Computed values

compound	space group	system	functional	remark	highest optical phonon frequency at Γ [1/cm]	measured
Nb$_2$CSi	R$\bar{3}$m	-	PET-MAD-S 1.6 (machine-learned potential)	without LO-TO splitting	615	-
NaBiF4 (sodium bismuth fluoride)	R-3m, no. 166	-	DFT-LDA	without LO-TO splitting	443	-
AlCoAg	R3m	-	EAM (force field)	doubtful: it relaxed to a cell whose proportions differ from the given one's by over 8%; without LO-TO splitting	273	-
ZrHfCN	P4/mmm	-	GGA-PBE	without LO-TO splitting	538	-
VMnCa$_2$O$_6$	P4/mmm	-	PET-OMat-S (machine-learned potential)	without LO-TO splitting	626	-
ordered InP$_{0.5}$As$_{0.25}$Sb$_{0.25}$	R3m	-	GGA-PBE	without LO-TO splitting	298	-
Zn3S2Se	P3m1	at 1.5 GPa	Stillinger-Weber (force field)	without LO-TO splitting	469	-
PtIr	R$\bar{3}$m	+3% biaxial strain in the (10-10) plane	GGA-PBEsol	without LO-TO splitting	175	-
Sr$_2$BaO$_3$	P$\bar{3}$m1	-1% uniaxial strain along [0001]	rigid-ion Morse (force field)	without LO-TO splitting	454	-
Cu$_6$NBr$_3$	Fm$\bar{3}$m	-	PET-OMat-S (machine-learned potential)	without LO-TO splitting	562	-
B2 CoGa	Pm$\bar{3}$m	-	MACE-MPA-0 (machine-learned potential)	without LO-TO splitting	208	-
ordered Ga$_{0.5}$Al$_{0.5}$N	P3m1	-	PET-OMAD-S (machine-learned potential)	without LO-TO splitting	692	-
NaSbO$_3$	P4/mbm	-	GGA-PBEsol	without LO-TO splitting	791	-
rutile TiO2	P42/mnm	-	GGA-PBE	without LO-TO splitting	769	highest zone-centre phonon = 826 cm⁻¹ (rutile, Raman)
TiCa$_3$CAs$_2$	P$\bar{6}$m2	-	MACE-MPA-0 (machine-learned potential)	without LO-TO splitting	258	-
ZrSi$_3$O$_8$	Cmmm	-	PET-OMat-S (machine-learned potential)	without LO-TO splitting	879	-